Calculated properties

compound, space group, case, theory, remark, result, experimental value
InGaSe2, Pmma, -, HSE06+D3, -, lattice parameter a 16.87 Å; b-axis length 3.892 Å; c 6.772 Å; ρ 5.116 g/cm³; ⟨dNN⟩ 2.511 Å; mean interlayer spacing ⟨d⟩ 8.435 Å, -
Cd7S2Te5, R3m, "Cu atom occupying a Cd lattice site (site 6 of 7), 1 in every 21 substituted", PBEsol, doubtful: it relaxed to a cell whose proportions differ from the given one's by over 8%, total spin moment per cell 0.373 μB; maximum atom-resolved spin moment 0.069 μB, -
Rb4KI5, I4/mmm, -, HSEsol, -, computed band gap 4.65 eV, -
Nb2VWC3, R3m, "neutral C vacancy (site 3 of 3), 28-atom host supercell", N12, -, density of states N(E) averaged over approximately EF ± 0.4 eV 0.621 states/eV per atom, -
MgHgZnSe3, P3m1, "Tl atom occupying a Hg lattice site, 1 in every 4 substituted", PBEsol+D3(BJ), "doubtful: the moment doesn't fit the electron count, so bands are partly filled on this k-mesh", total spin moment per cell 0.554 μB; maximum atom-resolved spin moment 0.098 μB, -
ScPdP, Pnma, -, BLYP, doubtful: it includes the strain energy of another functional's geometry, formation energy -1.12 eV/atom, -
La3RhPt2In3, P31m, "Sn atom occupying an In lattice site, 1 in every 9 substituted", r2SCAN, -, substitutional energy -0.32 eV, -
BaLaNiBiO6, Cm, "Ge atom occupying a Bi lattice site, 1 in every 4 substituted", r2SCAN, "doubtful: the cells may be in different spin or electronic states, so their differences needn't come from the stated change", substitutional energy -3.51 eV, -
Ni4Ag3In3, P-3m1, "neutral C interstitial, 30-atom host supercell", PBEsol, -, density of states N(E) averaged over approximately EF ± 0.4 eV 0.541 states/eV per atom, -
Ta2WMoP4, P-6m2, -, SevenNet-0 (machine-learned potential), -, C44 93.81 GPa; ν_VRH 0.364; vL (polycrystal) 5.215 km s⁻¹; polycrystalline transverse sound velocity 2.409 km s⁻¹; elastic-constant Debye temperature TD 326.5 K, -
Ta2NbGe2, P4/mbm, -, PBEsol, -, density of states N(E) averaged over approximately EF ± 0.2 eV 0.561 states/eV per atom; Voigt–Reuss–Hill shear modulus 95.23 GPa; Young's modulus (Voigt–Reuss–Hill average) 246.8 GPa; C11 298.4 GPa; C12 156.2 GPa; C13 157.0 GPa, -
Ta4SiSe8(001) surface, F-43m, film 5.2 angstroms in thickness, LDA, -, computed band gap 0.00 eV, -
BaMg6Au4, P-6m2, -, PET-OMAD-S (machine-learned potential), -, Voigt–Reuss–Hill shear modulus 23.77 GPa; Young's modulus (Voigt–Reuss–Hill average) 62.93 GPa; C11 87.41 GPa; C12 44.38 GPa; C13 47.50 GPa; C33 82.93 GPa, -
Ag3VSSe3, R3m, "Cl atom occupying a S lattice site, 1 in every 4 substituted", vdW-DF2, -, total spin moment per cell 0.999 μB; maximum atom-resolved spin moment 1.070 μB, -
La8GeSe7, I4/mmm, -, SG4, -, density of states N(E) averaged over approximately EF ± 0.4 eV 0.550 states/eV per atom, -
LaPdAl11, C2/m, "Cu atom occupying a Pd lattice site, 1 in every 4 substituted", r2SCAN, -, substitutional energy 1.60 eV, -
InMnVF6(11-20) surface, P312, film 8.2 angstroms in thickness, HISS, -, magnetization M 0.78 μ_B/atom, -
TaCo3, I4/mmm, -, SevenNet-0 (machine-learned potential), -, atomic volume 12.1 Å³ per atom, TaCo3 (Pm-3m): volume = 12.36 Å³/atom (diffraction)
Cr2Ag2SbS6, C2/m, -, r2SCAN, -, lattice parameter a 6.294 Å; b-axis length 10.87 Å; c 7.590 Å, -
columbite TiO2, -, "Rh atom occupying a Ti lattice site, 1 in every 8 substituted", MS-B86bl, -, total spin moment per cell 1 μB; maximum atom-resolved spin moment 0.580 μB, -
SrCa5Sn10, Amm2, -, SevenNet-0 (machine-learned potential), -, formation energy -0.56 eV/atom, -
L10 VRh(110) surface, -, film 9.5 angstroms in thickness, r2SCAN, -, density of states N(E) averaged over approximately EF ± 0.2 eV 1.055 states/eV per atom, -
MnFe2Al, I4/mmm, "Ge atom occupying an Al lattice site, 1 in every 8 substituted", EV93, doubtful, total spin moment per cell 0.351 μB; maximum atom-resolved spin moment 2.412 μB, -
Sc4Pd5Ag(110) surface, P4/mmm, film 4.7 angstroms in thickness, PBEsol, -, density of states N(E) averaged over approximately EF ± 0.2 eV 0.714 states/eV per atom, -
CrRh, P4/mmm, "(110) surface, 7.4 Å film", HSE06, -, density of states N(E) averaged over approximately EF ± 0.2 eV 0.552 states/eV per atom; near-EF spin polarization 59.86 %; maximum atom-resolved spin moment 3.890 μB, -
hexagonal WSi2, P6222, "As atom occupying a Si lattice site, 1 in every 18 substituted", r2SCAN, -, substitutional energy 2.01 eV, -
Cd4HgS4Te, Cm, -, PET-MAD-S 1.6 (machine-learned potential), -, lowest zone-center optical phonon frequency (negative if imaginary) 20.06 1/cm, -
ZrTiC2, R-3m, "(11-20) surface, 9.5 Å film", HSE06, -, density of states N(E) averaged over approximately EF ± 0.2 eV 0.153 states/eV per atom, -
Sn2TiO4, P42/mbc, "Ir atom occupying a Sn lattice site, 1 in every 8 substituted", r2SCAN, -, total spin moment per cell 1 μB; maximum atom-resolved spin moment 0.551 μB, -
Rh2In2Sn, P4/mbm, -, rev-vdW-DF2, -, density of states N(E) averaged over approximately EF ± 0.2 eV 0.466 states/eV per atom, -
NbSnS2Se2, P-3m1, "neutral S-on-Se antisite defect, 24-atom host supercell", r²SCAN+D3(BJ), -, density of states N(E) averaged over approximately EF ± 0.4 eV 0.303 states/eV per atom, -
In4Ga4P3As5, P3m1, "Be atom occupying a Ga lattice site (site 3 of 4), 1 in every 12 substituted", PBEsol, -, substitutional energy 0.62 eV, -